First-principles data

- Ti<sub>3</sub>SrBa<sub>2</sub>O<sub>9</sub> [Cmmm], ε_[100] = -1.6%, uniaxial: DFT (r2SCAN) volume 12.4 Å³/atom
- cubic perovskite lead metastannate [Pm-3m], initial space group: Pm-3m: DFT (PBEsol) volume 13.5 Å³/atom; vs measured: PbSnO3 (Fd-3m): volume 15.39 Å³/atom (diffraction)
- SrKCO<sub>3</sub>F [P-6m2], ε_[0001] = -0.75%, uniaxial: DFT (PBEsol) volume 15.8 Å³/atom; vs measured: unstrained SrKCO3F (P-6m2): volume 16.07 Å³/atom (293 K, diffraction)
- Ni<sub>3</sub>PtGeSi<sub>3</sub> [Pm]: DFT (PBEsol) volume 12.9 Å³/atom
- β-Fe<sub>2</sub>PO<sub>5</sub>: DFT (PBEsol) volume 11.1 Å³/atom; vs measured: volume 11.08 Å³/atom (293 K, diffraction)
- ScGa<sub>3</sub>O<sub>6</sub> [Cm]: DFT (PBEsol) volume 11.2 Å³/atom
- VTiC<sub>2</sub> [R-3m]: MACE-MPA-0 (machine-learned potential) volume 9.5 Å³/atom
- SbNbAs2F2 [P-6m2, #187]: PBE+D3(BJ) volume 17.6 Å³/atom
- W<sub>3</sub>CsCl<sub>9</sub> [P-3], -1.6% isotropic strain within the (0001) plane: PET-MAD-S 1.6 (machine-learned potential) volume 27.4 Å³/atom
- B32 ZnLi: DFT (PBEsol) volume 13.8 Å³/atom; vs measured: volume 15.14 Å³/atom (diffraction)
- WZrSe<sub>2</sub>Te<sub>2</sub> [P2/m]: DFT (PBE) volume 27.2 Å³/atom
- BiInNi<sub>2</sub> [P4mm], under an applied pressure of 4 GPa: DFT (r2SCAN) volume 17.1 Å³/atom
- LaCsS<sub>2</sub> [R-3m]: PET-OMAD-S (machine-learned potential) volume 31.4 Å³/atom
- Cd<sub>3</sub>SeTe<sub>2</sub> [P3m1], under an applied pressure of 6 GPa: PBE+D3 volume 29.7 Å³/atom
- Ti3Mo3Al4 [Amm2]: DFT (LDA) volume 15.0 Å³/atom
- NaLiTe2 [P63/mmc]: DFT (PBEsol) volume 27.4 Å³/atom